{"compound": "orthorhombic S3SeZr2", "space_group": "Pmn21", "system": "nanosheet, 4 layers", "lab value": "ZrS1.5Se0.5 (alloy, P-3m1): ionisation energy = 6.74 eV ((001) face, photoemission threshold)", "method": "r²SCAN", "remark": "doubtful", "E_vac − E_VBM [eV]": 6.4}
{"compound": "MgPb3S2Se2", "space_group": "Pmm2", "system": "neutral Pb vacancy (site 1 of 3), 32-atom cell", "method": "r²SCAN", "mean outward relaxation of the nearest neighbours around the defect [Å]": 0.037, "largest displacement magnitude among host-lattice atoms [Å]": 0.173}
{"compound": "triclinic CdCu2GeSSe3", "space_group": "P1", "system": "point defect Na_Cd, 1 in 5", "method": "PET-OMAD-S (machine-learned potential)", "substitution energy [eV]": -0.6}
{"compound": "A15 IrNb3", "system": "point defect Si_Ir, 25% Si", "method": "HSE06", "DOS within ~0.4 eV of E_F [states/eV per atom]": 0.607}
{"compound": "Ti2Mo3Si4", "space_group": "P21/c", "system": "In substituting for Si (next to 4 Mo, 1 Si and 4 Ti), 1 in 16", "method": "vdW-DF2", "DOS within ~0.4 eV of E_F [states/eV per atom]": 0.733}
{"compound": "tetragonal CuY3", "space_group": "P4/mmm", "system": "(110) surface, 7.3 Å film", "method": "r²SCAN+SOC", "DOS within ~0.2 eV of E_F [states/eV per atom]": 1.633}
{"compound": "monoclinic CdI6Sn2", "space_group": "C2/m", "system": "nanosheet, 2 layers", "method": "r²SCAN+D3(BJ)-ATM", "theoretical smallest direct gap [eV]": 2.264}
{"compound": "tetragonal MoNb8Rh7", "space_group": "I4mm", "system": "middle pair", "method": "HISS", "DOS within ~0.4 eV of E_F [states/eV per atom]": 0.691}